DFT results

Q: What does PBEsol give for Cu<sub>4</sub>PtZn<sub>2</sub> [Immm]?
A: The calculated electronic band gap is 0.00 eV.

Q: What does r²SCAN give for AcScSe<sub>2</sub> [R3m]?
A: The calculated electronic band gap is 0.00 eV.

Q: What does HSE06 give for F<sub>5</sub>HfK [Cmce]?
A: The calculated electronic band gap is 9.11 eV.

Q: What does r2SCAN+rVV10 give for Cl<sub>6</sub>HgPd [R-3]?
A: The calculated electronic band gap is 1.08 eV.

Q: What does HSE06 give for Rb2Pd3Te4 [Fddd]?
A: The calculated electronic band gap is 1.04 eV.

Q: What does r2SCAN+rVV10 give for LiSbTe<sub>2</sub> [R-3m]?
A: The calculated electronic band gap is 0.95 eV.

Task: estimate the HSE06 result for perovskite cesium calcium chloride.
Answer: calculated electronic band gap 6.86 eV

Q: What does r2SCAN+rVV10 give for CaN<sub>2</sub>Zn<sub>2</sub> [P-3m1]?
A: The calculated electronic band gap is 1.14 eV.
Experiment gives it a band gap of 1.8 eV (trigonal P-3m1, powder, 300 K, diffuse reflectance).

Task: estimate the HSE06 result for CI<sub>2</sub>Sc<sub>2</sub> [P-3m1].
Answer: calculated electronic band gap 0.74 eV

Q: What does r2SCAN+rVV10 give for Ca<sub>2</sub>H<sub>6</sub>Sr [P-3m1]?
A: The calculated electronic band gap is 0.65 eV.

Q: What does HSE06 give for CaIn2Te4 [R-3m]?
A: The calculated electronic band gap is 0.50 eV.

Task: estimate the vdW-DF3-opt2 result for Sn2SeS [Pmn21].
Answer: calculated electronic band gap 0.58 eV